Calculated properties

Ge$_{4}$SnC$_{3}$ in P3m1, no. 156 by HISS+SOC => volume 15 Å³/atom
beta-hafnium nitride chloride by r2SCAN+rVV10+SOC (remark: doubtful: it relaxed to a cell whose proportions differ from the given one's by over 8%) => volume 17 Å³/atom
CoAl2 in Fm-3m by EAM (force field) => volume 15 Å³/atom
V$_{4}$WRu in Cmmm, no. 65 by HSEsol => volume 13 Å³/atom
CdTlAsSe in R3m, no. 160 by WC => volume 29 Å³/atom
NaAuSe in F$\bar{4}$3m, no. 216 by rSCAN => volume 22 Å³/atom
Ag$_{2}$CuAl$_{3}$ in P3m1, no. 156 by r2SCAN+D3(BJ)-ATM+SOC => volume 15 Å³/atom
wurtzite ZnO in P63mc by PET-OMAD-S (machine-learned potential) => volume 12 Å³/atom; vs expt.: volume = 11.90 Å³/atom (293 K, diffraction)
MoPt$_{4}$ in I4/m, no. 87, -0.5% (001) biaxial strain by HSE06 => volume 15 Å³/atom
orthorhombic perovskite lanthanum gallate, -1.5% (001) biaxial strain by r²SCAN => volume 12 Å³/atom; vs expt.: unstrained LaGaO3 (Pnma): volume = 11.74 Å³/atom (diffraction)
CaZn2P in Cm by PET-OMat-S (machine-learned potential) => volume 21 Å³/atom
TiGeTe4 in P21212 by HSE12+SOC => volume 29 Å³/atom
wurtzite beryllium telluride by PBEsol => volume 22 Å³/atom
Ga3AlPAs3 in P3m1, +1% biaxial strain in the (0001) plane by r²SCAN => volume 23 Å³/atom
Zr$_{2}$S in P6$_{3}$/mmc, no. 194 by PET-OMAD-S (machine-learned potential) => volume 20 Å³/atom
ordered In$_{0.6}$Ga$_{0.4}$As in R3m, no. 160 by PBEsol => volume 26 Å³/atom